Computed values

KInI3 (R3, rhombohedral) | hybrid DFT (HSE06) | calculated band gap 1.44 eV
TaW2Mo, slab model of the (010) surface, thickness ≈ 11 Å, indices referred to the ordered cell, Ru substituted for the outermost Mo | hybrid DFT (HSE06) | calculated band gap 0.00 eV
HfNi6Si6(10-11) (P6/mmm, hexagonal), thickness t = 7.4 Å | SOGGA | calculated band gap 0.00 eV
Ba2CuZn(10-11) (P63/mmc, hexagonal), thickness t = 11.2 Å | hybrid DFT (HSE06) | calculated band gap 0.00 eV
Ga3Al2N2P3(100) (I-4m2, tetragonal), thickness t = 3.6 Å | HSE12s (remark: doubtful: the cells may differ in a second way, such as a distortion that only some of them made, so their differences needn't come from the stated change) | calculated band gap 1.98 eV
MgZnVO4 (Imma) | hybrid DFT (HSE06) (remark: doubtful: the cells may differ in a second way, such as a distortion that only some of them made, so their differences needn't come from the stated change) | calculated band gap 2.27 eV
YAgSe2 (P-3m1) | DFT (LDA) | calculated band gap 1.06 eV
PtSnS4 (C2/m, monoclinic) | DFT (LDA) | calculated band gap 1.05 eV
Mg3N2 (R-3c), (11-20) surface, 10.8 Å film | hybrid DFT (HSE06) | calculated band gap 1.37 eV; vs experimental value: bulk Mg3N2 (Ia-3): band gap = 2.8 eV
SrAgBi (P4/nmm, tetragonal) | TASK | calculated band gap 0.29 eV
MgTi2C(11-20) (R-3m, rhombohedral), thickness t = 4.6 Å | hybrid DFT (HSE06) | calculated band gap 0.00 eV
SbSeCl (P21/m, monoclinic), two-dimensional structure, 1-layer | rVV10 | calculated band gap 1.13 eV
Sc4PdCu2Ga (R-3m, rhombohedral) | hybrid DFT (HSE06) | calculated band gap 0.00 eV
Hf3Pt2PdZnIn2, slab model of the (010) surface, approximately 13 Å in thickness, {10-10}-oriented in the parent hexagonal frame, thallium in place of the outermost indium | hybrid DFT (HSE06) | calculated band gap 0.00 eV
LaIr2Al2(100) (P4/nmm, tetragonal), thickness t = 10.7 Å | DFT-PBEsol | calculated band gap 0.00 eV
In2GaAs2Sb(100) (I-4m2, tetragonal), thickness t = 8.6 Å | hybrid DFT (HSE06) | calculated band gap 1.12 eV
InGa4P2As3 (I-4m2, tetragonal) | DFT (r2SCAN) | calculated band gap 1.09 eV
LaOH(110) (F-43m, cubic), thickness t = 6.0 Å | hybrid DFT (HSE06) | calculated band gap 3.97 eV
Ta3Mo2Rh(010) (Cmmm, orthorhombic), thickness t = 6.7 Å | hybrid DFT (HSE06) | calculated band gap 0.00 eV
Sb2SeTe2 (P2/m, monoclinic), two-dimensional structure, 2 monolayers | rVV10 | calculated band gap 0.30 eV; vs experimental value: bulk Sb2SeTe2 (R-3m): band gap = 0.34 eV (296 K, optical transmission)
hexagonal zinc indium sulfide (P63mc, hexagonal), two-dimensional structure, 2 monolayers | hybrid DFT (HSE06) (remark: doubtful: the k-points may have missed a band edge, or a crossing of bands) | calculated band gap 0.21 eV; vs experimental value: ZnIn2S4 (hexagonal layered, P63mc): optical gap = 2.98 eV (few layers, 2 layers, optical absorption)
Ni6Zn2Ge, (10-10) film, about 12 Å thick (on the ordered crystal's own axes), with Pd for the outermost Ni | HISS | calculated band gap 0.00 eV
SrRuGe3(10-10) (P63/mmc, hexagonal), thickness t = 10.6 Å | hybrid DFT (HSE06) | calculated band gap 0.00 eV
CaLaSe2(001) (I41/amd, tetragonal), thickness t = 17.8 Å | DFT-PBEsol | calculated band gap 0.00 eV
LiYCu2P2, slab model of the (10-10) surface, thickness ~14 Å, Au replacing the outermost Cu atoms | hybrid DFT (HSE06) | calculated band gap 0.00 eV
CuNi3Al6 (Amm2, orthorhombic) | r2SCAN+rVV10 | calculated band gap 0.00 eV
SnSi2Ge3C2 (Pmm2, orthorhombic) | DFT (LDA) | calculated band gap 0.00 eV
LaZnAsN (P63mc, hexagonal) | hybrid DFT (HSE06) | calculated band gap 0.00 eV
CrIrAl2(110) (Fm-3m, cubic), thickness t = 8.5 Å | PBEsol+DMFT | calculated band gap 0.00 eV
Hf2ZrIn3 (Cmmm) | hybrid DFT (HSE06) | calculated band gap 0.00 eV
Y8Ag2Ga(110) (C2/m, monoclinic), thickness t = 9.8 Å | DFT (LDA) | calculated band gap 0.00 eV
KNa2Sb(110) (Fm-3m, cubic), thickness t = 8.2 Å | HISS | calculated band gap 0.87 eV; vs experimental value: bulk KNa2Sb (Fm-3m): band gap = 1.0 eV